First-principles data

We ran DFT-LDA on SnWSe4 (P2/m) (at 4 GPa) and found that its electronic density of states near the Fermi level (within about 0.2 eV) is 0.412 states/eV per atom.
When ThAu (#63) is calculated with DFT-LDA, the electronic density of states near the Fermi level (within about 0.2 eV) is 1.127 states/eV per atom and the average vF is 3.092 10⁵ m/s.
We ran DFT (PBE) on ZrHf3Si4 (Pm) (at 2 GPa) and found that its electronic density of states near the Fermi level (within about 0.2 eV) is 0.226 states/eV per atom.
When Mn3ZnO4 (#166) is calculated with DFT (PBE), the electronic density of states near the Fermi level (within about 0.2 eV) is 0.416 states/eV per atom, the DOS spin polarization near EF is 56.72 % and the largest on-site spin moment is 4.289 Bohr magnetons.
We ran r2SCAN meta-GGA on HfZr3TiN5 (Cm) (+2.4% uniaxial strain along [001]) and found that its electronic density of states near the Fermi level (within about 0.2 eV) is 0.365 states/eV per atom, its elastic strain energy is 6.758 meV atom⁻¹ and its applied uniaxial stress (σ > 0 for tension) is 8.010 GPa.
We ran DFT (PBEsol) on MnCoTe2 (Pmma) (-3% biaxial strain in the (001) plane) and found that its electronic density of states near the Fermi level (within about 0.2 eV) is 0.796 states/eV per atom, its DOS spin polarization near EF is -1.34 %, its largest on-site spin moment is 2.261 Bohr magnetons and its mean biaxial stress (tension positive) is -5.394 GPa.
We ran r²SCAN+rVV10 on Ge2Ti2Te5 (#164) and found that its electronic density of states near the Fermi level (within about 0.2 eV) is 0.685 states/eV per atom.
We ran SCAN on Pb3Si5 (#156) and found that its electronic density of states near the Fermi level (within about 0.2 eV) is 0.237 states/eV per atom.
When hcp cobalt (+1.6% biaxial strain in the (0001) plane, other dimensions held) is calculated with PW91, the electronic density of states near the Fermi level (within about 0.2 eV) is 0.923 states/eV per atom, the DOS spin polarization near EF is -65.57 %, the largest on-site spin moment is 1.579 Bohr magnetons and the mean biaxial stress (tension positive) is 7.831 GPa. When unstrained Co (P63/mmc) is measured, the ordered moment is 1.71 μB (powder, for Co).
When Pt2GeSi (#123) is calculated with PW91, the electronic density of states near the Fermi level (within about 0.2 eV) is 0.498 states/eV per atom and the average vF is 6.508 10⁵ m/s.
We ran DFT-LDA on InAlPSb (#160) (-1% biaxial strain in the (0001) plane) and found that its electronic density of states near the Fermi level (within about 0.2 eV) is 0.100 states/eV per atom, its elastic strain energy is 1.925 meV atom⁻¹ and its mean biaxial stress (tension positive) is -1.111 GPa.
We ran DFT (PBEsol) on Mg3Sn (#194) and found that its electronic density of states near the Fermi level (within about 0.2 eV) is 0.453 states/eV per atom.
When HfTiMo2 (#10) is calculated with PBE+SOC, the electronic density of states near the Fermi level (within about 0.2 eV) is 1.084 states/eV per atom.
We ran DFT (PBEsol) on LaNiO3 (Pm-3m) (at 2 GPa) and found that its electronic density of states near the Fermi level (within about 0.2 eV) is 0.271 states/eV per atom.
We ran DFT-LDA on L10 AuAg (+3% uniaxial strain along [100], other dimensions held) and found that its electronic density of states near the Fermi level (within about 0.2 eV) is 0.294 states/eV per atom and its average vF is 12.24 10⁵ m/s.
We ran vdW-DF-C09 on MoVC (#156) (on the lattice of TaVC) and found that its electronic density of states near the Fermi level (within about 0.2 eV) is 0.534 states/eV per atom and its average vF is 4.320 10⁵ m/s.